Computed values

compound & symmetry & case & theory & remark & result & experimental value \\
\hline
CdAsTe3 & C2/m & - & PBE+D3(BJ) & - & ρ$_{calc}$ 6.144 g/cm3; mean distance to the closest neighbouring atom 2.660 Å; cell parameter a 7.016 Å; lattice constant b 12.21 Å; unit cell dimension c 7.551 Å; lattice parameter β (conventional cell) 107.6 ° & - \\
WMo & No. 65 & +2.4% biaxial strain in the (100) plane & PBEsol & - & first-shell Mo bond distance (max.) 2.752 Å; strain perpendicular to the (100) plane -1.727 % & - \\
GeSSe & - & two-dimensional crystal, on the lattice of SnSSe & PBE & doubtful & ionisation energy 6.34 eV & - \\
TiTa2WCo8 & P3m1 & - & revTPSS & doubtful & cell volume per atom 12.0 A^3/atom & - \\
In$_2$GaAl$_2$P$_5$ & No. 160 & +3.6% uniaxial strain along [1-100] & GFN1-xTB (tight binding) & - & cell volume per atom 23.7 A^3/atom & - \\
In3Al3P2Sb4 & P3m1 & - & PET-MAD-S 1.6 (machine-learned potential) & - & C$_{44}$ 22.31 GPa; ν$_H$ 0.289; Vickers hardness (empirical model) 3.864 GPa; polycrystalline longitudinal sound velocity 4.307 km s⁻¹; polycrystalline shear wave velocity 2.344 km s⁻¹; θ$_D$ from the mean sound velocity 253.5 K & - \\
Ta2O5 & Cmmm & -1% biaxial strain in the (010) plane & PBEsol & - & cell volume per atom 13.6 A^3/atom & unstrained Ta2O5 (Pmmm): volume 12.73 Å³/atom (diffraction) \\
InAl$_3$S$_6$ & No. 8 & - & MACE-MPA-0 (machine-learned potential) & - & bulk modulus K 71 GPa & - \\
Ga$_2$AlNAs$_2$ & No. 8 & - & r2SCAN & - & average nearest-neighbor distance at the 4-coordinate N site 2.029 Å & - \\
Bi$_2$ScFeO$_6$ & No. 146 & +3% biaxial strain in the (11-20) plane, other dimensions held & PBEsol & - & mean distance to the closest neighbouring atom 2.054 Å; d$_{min}$(Sc–first shell) 2.047 Å; first-shell Sc bond distance (max.) 2.252 Å & - \\
NbAg & Cmmm & - & PBE & - & cell volume per atom 17.9 A^3/atom & - \\
Ga$_3$AlP$_3$As & No. 8 & -1.5% uniaxial strain along [010] & PBEsol & - & cell parameter a 12.92 Å; lattice constant b 3.832 Å; unit cell dimension c 6.765 Å; ρ$_{calc}$ 4.065 g/cm3; mean distance to the closest neighbouring atom 2.361 Å; d$_{min}$(Ga–first shell) 2.345 Å & - \\
Cs3Fe2O4 & Cmcm & - & PBE+U & - & cell volume per atom 22.4 A^3/atom & - \\
Ge$_2$As$_2$Te$_5$ & No. 164 & +1.2% biaxial strain in the (0001) plane & rev-vdW-DF2 & - & cell volume per atom 28.7 A^3/atom & - \\
Na$_2$BiSbO$_6$ & No. 146 & - & r2SCAN & doubtful & m$_h$* (harmonic average over directions) 5.937 m_e & - \\
Pb$_3$HfTi$_2$O$_9$ & No. 65 & - & PBE & doubtful: it includes the strain energy of another functional's geometry & heat of formation -2.39 eV per atom & - \\